{"compound": "B3O6Y", "space_group": "P6_3/mmc", "method": "r²SCAN", "formation energy [eV/atom]": -2.88}
{"compound": "Zr30In4BCBi18", "space_group": "P31m", "system": "(10-11) surface", "method": "r²SCAN", "surface energy [J/m2]": 1.14}
{"compound": "β-GeSe2", "lab value": "formation enthalpy = -102 kJ/mol (by combustion calorimetry in fluorine)", "method": "HSE06+D3", "formation energy [eV/atom]": -0.28}
{"compound": "Fe2HfMnO24P6Sb", "space_group": "P1", "method": "r2SCAN+U", "volume [Å³/atom]": 12.8}
{"compound": "potassium erbium iridium sulfide (K3Er2IrS6)", "space_group": "C2/m", "system": "(10-1) surface", "method": "r²SCAN", "remark": "4f levels left out", "ionization energy [eV]": 3.90}
{"compound": "Ta3Ru8Al3Sn2", "space_group": "P4/mmm", "method": "r2SCAN+rVV10", "formation energy [eV/atom]": -0.64}
{"compound": "bismuth tin telluride (BiSn2Te4)", "space_group": "R-3m", "method": "r2SCAN+rVV10", "formation energy [eV/atom]": -0.25}
{"compound": "platinum telluride (PtTe)", "space_group": "R-3m", "method": "r2SCAN+D4", "formation energy [eV/atom]": -0.38}